Computed values

Q: What does HSE06 give for the (11-20) surface of yttrium nitride (Y4N3) (#166) (5.2 Å thin film)?
A: The vacuum work function is 2.67 eV.

Q: What does r²SCAN+SOC give for the (010) surface of Ba2InPbP (P21/m) (9.5 Å film) (remark: doubtful: the gap is so narrow that the bands may be crossed or inverted)?
A: The theoretical VBM–CBM gap is 0.14 eV.

In experiments on undoped MgCu2SiS4 (Pmn21), the band gap is 3.2 eV (powder, UV/Vis/NIR diffuse reflectance).
Task: estimate the PBEsol result for Ag_Cu in wurtz-stannite MgCu2SiS4 (substitution level 1/8).
Answer: theoretical maximum bandgap in the neighbourhood of the Fermi energy 1.674 eV and theoretical energy of the lowest unoccupied state relative to the highest occupied state 1.674 eV

Q: What does rVV10 give for a sheet of ScSiSe3 (R-3) (2 layers)?
A: The CBM depth below vacuum is 5.02 eV.